formula & space group & functional & result & measured \\
\hline
CdSnF6 & Fm-3m & LDA & mean atomic volume 17 Å^3/atom & CdSnF6 (R-3): volume 15.06 Å³/atom (diffraction) \\
SrO & P42/mnm & WC & lowest zone-center optical phonon frequency (negative if imaginary) 51.43 cm-1 & - \\